TeOF2 (P1) | r2SCAN+D3(BJ) | volume: 15.0 Å³ per atom; vs expt.: TeOF2 (P21): volume 15.07 Å³/atom (diffraction)
CaSnO<sub>2</sub> (#59) | HSE06 hybrid DFT | volume: 19.3 Å³ per atom
Na<sub>2</sub>SiSO<sub>6</sub> (#146) | DFT (PBEsol) | volume: 9.8 Å³ per atom
platinum monoboride (PtB) (#194) | revTPSS | volume: 10.8 Å³ per atom; vs expt.: volume 9.91 Å³/atom (diffraction)